Computed values

orthorhombic cobalt arsenic sulfide (Pmn21, no. 31); r2SCAN; E_form -0.48 eV/atom
Zr2OSe3 (P21/m); r²SCAN+rVV10; net magnetization 0.00 Bohr magnetons per atom
AlSe (P63/mmc), no spin; r²SCAN+rVV10; crystallographic density Dx 3.51 g/cm^3; crystal binding energy relative to isolated atoms 4.04 eV/atom
rhombohedral GdNi12B6 (R-3m, no. 166); r2SCAN; calculated E_gap 0.00 eV
trigonal Cr2ZrO8 (P-3m1, no. 164); r²SCAN+U; E_form -2.19 eV/atom
IrSCl3 (C2); r²SCAN+rVV10; volume 24.4 A^3/atom
orthorhombic K2NaInP2 (Ibam, no. 72); HSE06; volume 27.5 A^3/atom; vs experiment: volume = 27.34 Å³/atom (diffraction)
CeIr3B2 (P6/mmm); r2SCAN; largest atomic magnetic moment 0.86 Bohr magnetons; spontaneous magnetization 0.12 T; absolute DOS spin polarization at EF 14 %; energy gain of the FM state over the most stable alternative spin configuration 3 meV per magnetic atom
trigonal NiInF6 (P312, no. 149), element: Li; r²SCAN+U; average Li binding energy at interstitial sites 6.39 eV/atom; average lithium insertion voltage 6.39 V; ΔV/V0 on Li insertion 3.6 %; decomposition energy after filling with lithium (negative if stable) -6 meV per atom; average Li intercalation voltage 6.39 V
rhombohedral NbSi2N4 (R3m, no. 160); r2SCAN; largest atomic magnetic moment 0.37 Bohr magnetons; spontaneous magnetization 0.00 T; energy gain of the FM state over the most stable alternative spin configuration -5 meV per magnetic atom
trigonal SrBe2(PO4)2 (P321, no. 150); r2SCAN; calculated E_gap 6.42 eV
orthorhombic K2NaS3 (Amm2, no. 38); HSE06, on r²SCAN+rVV10's cells; HSE06 gap pressure coefficient ∂Eg/∂p -23.6 meV per GPa